Computed values

Task: estimate the PBE result for the (11-20) surface of In3P2Sb (space group P3m1) (4.4 Å film).
Answer: calculated minimum vertical band gap 1.722 eV

Q: What does PBE give for the (100) AlIn2As3 surface (space group I-4m2, no. 119) (8.4 Å thick)?
A: The calculated minimum vertical band gap is 1.062 eV.

Measurements on ZnSe (F-43m) find a band gap of 2.7 eV (zincblende, 298 K).
Task: estimate the PBE result for ZnSe.
Answer: calculated minimum vertical band gap 1.175 eV

Experimentally, bulk W0.5Mo0.5Se2 (alloy, P63/mmc) has a smallest direct gap of 1.56 eV (optical absorption at room temperature).
Task: estimate the LDA result for an ultrathin sheet of ordered W0.5Mo0.5Se2 (space group Pmma, no. 51) (3L).
Answer: calculated minimum vertical band gap 1.177 eV

Task: estimate the HSE06 result for a sheet of MgZnAsCl (space group P3m1) (1 layer).
Answer: calculated minimum vertical band gap 0.546 eV

Q: What does SCAN give for the (11-20) ordered MgTe0.25Se0.75 surface (space group R3m, no. 160) (8.7 Å thick)?
A: The calculated minimum vertical band gap is 2.842 eV.

Task: estimate the PBE result for the (100) PbSbO2Cl surface (space group Cmcm, no. 63) (8.5 Å thick).
Answer: calculated minimum vertical band gap 1.360 eV

In the lab, SnO2 (rutile, P42/mnm) shows a band gap of 3.6 eV (single crystal).
Q: What does PBE give for SnO2 (space group I-4, no. 82)?
A: The calculated minimum vertical band gap is 2.267 eV.

Experiment gives bulk CdTe (β, F-43m) a band gap of 1.44 eV (300 K).
Task: estimate the PBEsol result for the (110) surface of zinc-blende CdTe (space group F-43m) (6.9 Å film).
Answer: calculated minimum vertical band gap 1.518 eV

Q: What does revPBE give for the (001) PtS2 surface (space group Pnnm, no. 58) (3.7 Å thick)?
A: The calculated minimum vertical band gap is 1.482 eV.

Q: What does r2SCAN give for KAlTi2O6 (space group Amm2)?
A: The calculated minimum vertical band gap is 3.609 eV.

Q: What does PBE+D3(BJ) give for an ultrathin sheet of MoSeTe (space group P3m1, no. 156) (2L)?
A: The calculated minimum vertical band gap is 0.861 eV.